DFT results

[PET-OMat-S (machine-learned potential)] K2Cs2SSe [P4mm]: mean atomic volume = 41.7 Å3/atom
[r²SCAN-L] CaPd2PAs [I4mm]: mean atomic volume = 18.0 Å3/atom
[r²SCAN+D3(BJ)] WSTe [R3m], at 4.5 gigapascals: mean atomic volume = 19.9 Å3/atom
[PBEsol] TiNb5 [P-6m2]: mean atomic volume = 17.6 Å3/atom
[optB86b-vdW] LaPdIn2Si [Imm2]: mean atomic volume = 22.0 Å3/atom
[SevenNet-0 (machine-learned potential)] ordered Zr0.5Hf1.5Ta [P4/mmm]: mean atomic volume = 21.0 Å3/atom
[PET-OMAD-S (machine-learned potential)] GaAl2PAs2 [P3m1], at 4 gigapascals: mean atomic volume = 20.9 Å3/atom
[HSE06+D3(BJ)] TaWTi2S8 [P3m1]: mean atomic volume = 17.8 Å3/atom
[PBEsol] Sr2K2NiO2Se2 [I4/mmm]: mean atomic volume = 20.2 Å3/atom
[r²SCAN] TiZn2Al [P4/mmm]: mean atomic volume = 14.7 Å3/atom
[PBEsol] Rb2MgGeTe4 [I-42m]: mean atomic volume = 33.9 Å3/atom
[r²SCAN] Ti4IrAu [P4/mmm]: mean atomic volume = 16.2 Å3/atom
[r²SCAN] HfZrN2 [P4/mmm]: mean atomic volume = 11.8 Å3/atom
[Stillinger-Weber (force field)] Cd5Hg2S6Se [Imm2], uniaxial strain ε = +1% along [100]: mean atomic volume = 25.4 Å3/atom
[LDA] YScCS [P-6m2]: mean atomic volume = 16.2 Å3/atom
[spline MEAM (force field)] Si [C2/m]: mean atomic volume = 20.4 Å3/atom; vs observed: Si (Fd-3m): volume = 20.02 Å³/atom (298 K, diffraction)